DFT results

At the AFQMC level, galena (lead monosulfide) shows a crystal binding energy relative to isolated atoms of 3.760 eV per atom. In experiments on it, the cohesive energy is 570 kJ/mol (heats of formation).
At the r²SCAN+D3(BJ) level, GeN (space group Pnnm) shows an atomic volume of 14.5 Å^3/atom.
According to DFT (PBEsol), BaAg2SnS2Se2 (space group C2) (+1% biaxial strain in the (001) plane) has a lowest zone-centre optic mode frequency (negative when imaginary) of 34.09 1/cm.
According to HSE06 hybrid DFT, Lu₂Si₂O₇ (lutetium disilicate) (space group Fd3̄m) has an atomic volume of 9.8 Å^3/atom. Experimentally, Lu2Si2O7 (C2/m) has a volume of 12.51 Å³/atom (293 K, diffraction).
According to MS-PBEl, Y₂RhNi intermetallic (space group P4/mmm) has a formation energy per atom of -0.57 eV per atom.
According to r2SCAN meta-GGA, Cu₂NiCo intermetallic (space group P4/mmm) has an atomic volume of 11.2 Å^3/atom.
At the DFT (PBEsol) level, Au5Sn (space group R32) (+1.5% uniaxial strain along [0001], other dimensions held) shows a lowest zone-centre optic mode frequency (negative when imaginary) of 37.14 1/cm.
At the r2SCAN meta-GGA level, ordered Ga₀.₃₇₅Al₀.₆₂₅N (space group P3m1) (remark: without LO-TO splitting) shows a maximum zone-center phonon frequency (no LO-TO splitting) of 860 1/cm.
At the DFT-LDA level, Ag₂AuSbTe₄ (space group I4̄2m) shows a density of states within about 0.2 eV of the Fermi energy of 0.365 states/eV per atom.
At the PBEsol+SOC level, CmCo₂ (space group Fd3̄m) (lattice adopted from CmPt2) shows a magnetization M of 2.91 μB/atom.
At the DFT (PBEsol) level, cesium lithium sulfide (CsLiS) (space group P6₃/mmc) shows an electron band mass of 0.33 m0.
According to PBEsol+SOC, Gd₂Si₂O₇ (gadolinium disilicate) (space group C2/m) has a calculated E_gap of 3.30 eV.